DFT results

optB88-vdW run on trigonal TaWCrC (#164), +1.2% axial strain in the [0001] direction finished: mean atomic volume = 13 Å^3/atom
PBEsol run on trigonal YScGaN3 (#156), +1% axial strain in the [11-20] direction (remark: doubtful) finished: electron effective mass = 0.34 m_e
PET-MAD-S 1.6 (machine-learned potential) run on Sc6InN7 (Immm), +6.75% shear strain between [100] and [001] finished: strain energy per atom = 21.39 meV/atom, stress in shear = 9.005 GPa
PBEsol run on trigonal InB2N3 (#156) finished: mean atomic volume = 9 Å^3/atom
PBEsol run on B2 PdMn (#221) (remark: not the ground state) finished: ρ_calc = 9.252 g cm⁻³, mean distance to the closest neighbouring atom = 2.660 Å, unit cell dimension a = 3.071 Å, average distance from the Pd site to its 8 nearest neighbors = 2.660 Å [experiment: a = 3.15 Å (diffraction)]
HSE03 run on tetragonal ordered SrZr0.5Ti0.5O3 (#87), +1% [001] uniaxial strain, lateral dimensions fixed finished: calculated minimum vertical band gap = 3.922 eV
SevenNet-l3i5 (machine-learned potential) run on trigonal PtNi3PbSi (#156) finished: c11 = 158.8 GPa, c12 = 181.8 GPa, c13 = 73.74 GPa, c33 = 100.1 GPa, c44 = -7.02 GPa
PBE run on orthorhombic Li4ZrS3O (#36), +0.8% axial strain in the [100] direction (remark: doubtful) finished: electron effective mass = 1.80 m_e
PBEsol run on Cr3O (P-31c) finished: electronic DOS in a window of about ±0.4 eV centered on the Fermi energy = 1.121 states/eV per atom
HSE03 run on monoclinic ScTaCl8 (#3) finished: calculated minimum vertical band gap = 2.946 eV
PET-MAD-S 1.6 (machine-learned potential) run on monoclinic Mo3Ag (#10) finished: compression modulus = 197 GPa
SevenNet-0 (machine-learned potential) run on tetragonal CePdGa6 (#123), (100) plane strained biaxially by -1% finished: strain energy per atom = 0.904 meV/atom, mean in-plane normal stress in the tension-positive convention = -0.770 GPa
r²SCAN run on monoclinic VHfF7 (#4) finished: calculated Eg sampled on the k-grid (possibly larger than the full-zone gap, set to 0 when less than 0.1 eV) = 1.74 eV
PW91 run on rhombohedral WMoN (#160), same cell size and shape as TaMoN finished: electronic DOS in a window of about ±0.2 eV centered on the Fermi energy = 0.607 states/eV per atom, Fermi-surface average of vF = 3.698 10⁵ m/s
PBE run on rhombohedral TiNb4C2N3 (#166), at a pressure of 2.5 GPa finished: unit cell dimension a = 3.110 Å, lattice constant c = 38.28 Å, ρ_calc = 7.544 g cm⁻³, mean distance to the closest neighbouring atom = 2.193 Å, shortest N nearest-neighbour distance = 2.199 Å, longest center-to-vertex distance in the N coordination polyhedron = 2.239 Å
SevenNet-l3i5 (machine-learned potential) run on 51R-SiC finished: mean atomic volume = 10 Å^3/atom [experiment: volume = 10.34 Å³/atom (51-layer polytype, diffraction)]
PBEsol run on orthorhombic ordered Hf0.5Ti0.5O2 (#30), +2.4% biaxial (001) strain at constant perpendicular cell length finished: electron effective mass = 1.91 m_e
r²SCAN run on β-HGaO2 finished: longest center-to-vertex distance in the Ga coordination polyhedron = 2.128 Å
PBEsol run on monoclinic Na3Y3Se5S (#8), at a pressure of 2 GPa (remark: without LO-TO splitting) finished: highest optical phonon frequency at Γ = 249 cm⁻¹
r²SCAN run on KNaFeF5 (C2/m) finished: net magnetization = 0.0 Bohr magnetons per atom
rev-vdW-DF2 run on hexagonal ZrMoTe4 (#187) finished: mean atomic volume = 28 Å^3/atom
PBE run on monoclinic NiCu3 (#12) finished: electronic DOS in a window of about ±0.2 eV centered on the Fermi energy = 0.515 states/eV per atom
WC run on Cu2WS4, sheet, +4% biaxial strain in its plane finished: E_vac − E_VBM = 5.8 eV
HSE06@PBE run on monoclinic GaAl2B3N6 (#8), -1.5% axial strain in the [100] direction finished: calculated Eg = 5.6 eV
PBE run on CuSnP2 (I-42d) finished: mean atomic volume = 22 Å^3/atom
PBE run on monoclinic AgHg2InSe4 (#8) finished: ρ_calc = 6.527 g cm⁻³, mean distance to the closest neighbouring atom = 2.648 Å, unit cell dimension a = 14.54 Å, unit-cell parameter b = 4.376 Å, lattice constant c = 7.621 Å, conventional unit-cell parameter β = 99.49 °
LAK run on rhombohedral NaInO2 (#166), +1% axial strain in the [11-20] direction (remark: doubtful) finished: directionally averaged hole effective mass (harmonic mean) = 1.672 m_e
HSE06@PBE run on hexagonal MoSSe (#187) finished: calculated Eg = 1.2 eV [experiment: MoSSe (P3m1): band gap = 1.96 eV (film, 1 layer, 13 K, scanning tunnelling spectroscopy)]
PBEsol run on tetragonal Hf2VRh (#141) finished: formation energy per atom = -0.4 eV per atom
PBEsol run on orthorhombic Ag3Bi (#25) finished: mean atomic volume = 20 Å^3/atom
MS2 run on trigonal ordered ReS0.5Se1.5 (#156) finished: electronic DOS in a window of about ±0.2 eV centered on the Fermi energy = 0.711 states/eV per atom
r²SCAN run on Si2CGe (R3m), +4.5% biaxial strain in the (0001) plane finished: calculated Eg = 0.0 eV